Simulation summary

Q: What does WC give for cubic VIr (space group Pm3̄m, no. 221) (remark: without LO-TO splitting)?
A: The highest zone-center phonon is 171 cm⁻¹.

Task: estimate the r²SCAN result for tetragonal Sc₂HfAlC (space group P4/mmm, no. 123).
Answer: density of states within about 0.4 eV of the Fermi level 0.377 states/eV per atom and highest zone-centre vibration of the computed cell 580.5 cm⁻¹

Task: estimate the PBEsol result for In3GaAs3Sb (space group Cm).
Answer: volume 28.3 Å³ per atom

Task: estimate the r²SCAN result for trigonal Zn₄SSe₃ (space group P3m1, no. 156) (at p = 3 GPa).
Answer: lowest optical phonon at the zone centre (negative if imaginary) 43.12 cm⁻¹

Q: What does PBE0 give for tetragonal Fr₂PIBr₄ (space group I4mm, no. 107)?
A: The calculated band gap is 3.80 eV.

Task: estimate the PBEsol result for B-vanadium pentoxide.
Answer: volume 10.1 Å³ per atom
In experiments on V2O5 (Pmmn), the volume is 12.91 Å³/atom (diffraction).

Task: estimate the PET-OMat-S (machine-learned potential) result for hexagonal lithium peroxide (space group P6̄m2, no. 187) (+3% shear, axes [0001] and [112̄0]).
Answer: energy relative to the unstrained cell 0.131 meV/atom and shear stress 0.153 GPa

Q: What does PET-OMAD-S (machine-learned potential) give for rhombohedral Rb₃AuSeS (space group R3c, no. 161)?
A: The elastic constant C44 is 7.28 GPa, the Poisson's ratio (Hill average) is 0.313, the longitudinal speed of sound in a polycrystal is 2.513 km/s, the transverse speed of sound in a polycrystal is 1.312 km/s and the elastic Debye temperature is 131.9 K.

Task: estimate the PBEsol result for tetragonal ZrNbMn₂ (space group P4/mmm, no. 123).
Answer: volume 14.7 Å³ per atom

Q: What does PBEsol give for ilmenite sodium niobate (biaxial ε∥ = -2%, (0001) plane)?
A: The energy relative to the unstrained cell is 9.320 meV/atom and the mean in-plane stress, positive in tension is -5.925 GPa.

Task: estimate the r²SCAN result for trigonal InGaPAs (space group P3m1, no. 156).
Answer: volume 24.3 Å³ per atom

Q: What does r²SCAN give for L12 FePt₃ (biaxial ε∥ = -0.8%, (001) plane) (remark: not the ground state)?
A: The magnetic moment is 1.18 μB per atom.
Measurements on unstrained Fe0.25Pt0.75 (alloy, Fm-3m) find a saturation moment per atom of 0.94 μB (4.2 K, magnetization).